Simulation summary

isokite (CaMgPO4F); HSE06; calculated widest gap near the Fermi level 7.692 eV; calculated gap between filled and empty levels 7.692 eV
Mg3CdZn2Te6 (Cm); AM05; calculated widest gap near the Fermi level 1.424 eV; calculated gap between filled and empty levels 1.424 eV
GaAl3BAs5 (R3m), Sn substituting for Ga, 1 in 4; r²SCAN; calculated widest gap near the Fermi level 0.554 eV; calculated gap between filled and empty levels 0.000 eV
FrCdCl3 (P63/mmc); HSEsol; calculated widest gap near the Fermi level 4.886 eV; calculated gap between filled and empty levels 4.886 eV
IrGeSe (P-1); HSE06; calculated widest gap near the Fermi level 1.473 eV; calculated gap between filled and empty levels 1.473 eV
Zn4P6N12S (I-43m); vdW-DF3-opt1; calculated widest gap near the Fermi level 4.168 eV; calculated gap between filled and empty levels 4.168 eV
Ca6GeO8 (#225), O_i× center, supercell size: 30 atoms; WC; calculated widest gap near the Fermi level 2.793 eV; calculated gap between filled and empty levels 2.793 eV
MgCN2 (R-3m); SCAN; calculated widest gap near the Fermi level 4.281 eV; calculated gap between filled and empty levels 4.281 eV
BaNiO2 (#63), Ir_Ni center, x_Ir = 25%; AK13 (remark: doubtful); calculated widest gap near the Fermi level 0.361 eV
AsP3, two-dimensional (2D) nanosheet; HSE12s; calculated widest gap near the Fermi level 2.590 eV; calculated gap between filled and empty levels 2.590 eV
wurtzite InP (#186), Na_In center, 1-in-18 replacement; GGA-PBEsol (remark: doubtful: the moment doesn't fit the electron count, so bands are partly filled on this k-mesh); calculated widest gap near the Fermi level 0.571 eV; calculated gap between filled and empty levels 0.000 eV [lab value: InP (P63mc): band gap 1.42 eV (nanostructure, 300 K, photoluminescence)]
InAl7PAs7 (Cm), neutral Al vacancy (site 1 of 5), 32-atom cell; HSE06; calculated widest gap near the Fermi level 1.281 eV; calculated gap between filled and empty levels 0.000 eV
Mg2Cd4ZnSe7 (#160); HSE06; calculated widest gap near the Fermi level 1.901 eV; calculated gap between filled and empty levels 1.901 eV
Ba3Sc4O9 (#166), Rb_Ba center (9-fold site), x_Rb = 8.33%; HSE06 (remark: doubtful: the moment doesn't fit the electron count, so bands are partly filled on this k-mesh); calculated widest gap near the Fermi level 4.936 eV; calculated gap between filled and empty levels 0.000 eV; net spin moment of the cell 0.750 μB; largest spin moment on one atom 0.073 μB
W3MoS2Te6 (#25); r²SCAN+rVV10; calculated widest gap near the Fermi level 0.438 eV; calculated gap between filled and empty levels 0.438 eV
ZrSn3S8 (P3m1); HSE12s; calculated widest gap near the Fermi level 1.949 eV; calculated gap between filled and empty levels 1.949 eV